Simulation summary

1. MgFeGe2O6 in C2/c: r²SCAN+U maximum atomic magnetic moment μ_max 3.41 Bohr magnetons, energy of the lowest non-ferromagnetic order relative to the ferromagnetic state -1 meV per magnetic atom
2. Gd2Ti2O7 in Fd-3m, (331) surface: DFT (r2SCAN) surface energy γ 1.17 J/m2
3. CdIn4Sb4Se in R3m: r²SCAN+rVV10 modulus of elasticity in shear 21 GPa, elastic modulus (E) 54 GPa
4. double perovskite La2ZnPtO6: DFT (r2SCAN) modulus of elasticity in shear 55 GPa, elastic modulus (E) 148 GPa
5. InGeSe in R-3m: G0W0 from HSE06 minimum direct energy gap Eg from HSE06-based G₀W₀ 1.03 eV, Eg^dir − Eg (HSE06+G0W0) 0.00 eV
6. spinel MnRh2O4: hybrid DFT (HSE06) theoretical band-gap energy 2.72 eV
7. AgIn2AsSe2 in Cm: r²SCAN+rVV10 net magnetic moment μ 0.00 Bohr magnetons per atom
8. ZrMnAl in Amm2: the RPA on formation and cohesion (on r²SCAN's orbitals) RPA cohesive energy 4.24 eV atom⁻¹
9. Sn(SCN)F in Pnma: r²SCAN+rVV10 net magnetic moment μ 0.00 Bohr magnetons per atom
10. LaBi3S6 in P21/m: AMSET (on r²SCAN's bands) μn in the cell 13.2 cm2/V·s, hole mobility μp in the solar cell 8.8 cm2/V·s
11. Ni2HfSi in P63/mmc: the RPA on formation and cohesion (on r²SCAN's orbitals) compound formation energy from RPA total energies -0.67 eV atom⁻¹, RPA cohesive energy 5.50 eV atom⁻¹
12. BaAg2SiS4 in I222: hybrid DFT (HSE06) theoretical band-gap energy 1.96 eV; vs experiment: BaAg2SiS4 (I-42m): band gap = 2.2 eV (powder, diffuse reflectance)